DFT results

With r2SCAN, we obtain for ScSI (Pmmn) a theoretical min. direct gap of 2.13 eV.
With HSE06, we obtain for LuCd4O(BO3)3 (Cm) (on the r2SCAN structure) a theoretical min. direct gap of 3.87 eV.
With LC-ωPBE, we obtain for Li₂MoO₃(TeO₃) (P2₁/c) (at the r²SCAN equilibrium geometry) a theoretical min. direct gap of 9.65 eV.
Calculations on Er₂CdS₄ (Fd-3m) (at the r²SCAN equilibrium geometry) with PBE0 (remark: 4f levels left out) yield a theoretical min. direct gap of 2.78 eV. In the lab, Er2CdS4 (Fd-3m) shows a band gap of 1.8 eV (spinel).
Calculations on SrAl₂O₄ (P2₁) (at the r²SCAN equilibrium geometry) with G0W0@r2SCAN yield a theoretical min. direct gap of 7.41 eV. When it is measured, the optical gap is 6.5 eV (onset of fundamental absorption in VUV spectra).
With G0W0@r2SCAN, plus r2SCAN's shift by spin-orbit coupling, we obtain for cubic Y2O3 (Ia-3) (on the r2SCAN structure) a theoretical min. direct gap of 6.22 eV. In experiments on it, the band gap is 5.6 eV (approximate).
With evGW0, we obtain for defect chalcopyrite ZnGa₂Se₄ (I-4) (at the r²SCAN equilibrium geometry) a theoretical min. direct gap of 3.04 eV. Measurements on it find a band gap of 2.2 eV (defect chalcopyrite, 298 K, approximate).
With r2SCAN0, we obtain for half-Heusler DyNiSb (remark: 4f levels left out) a theoretical min. direct gap of 2.20 eV.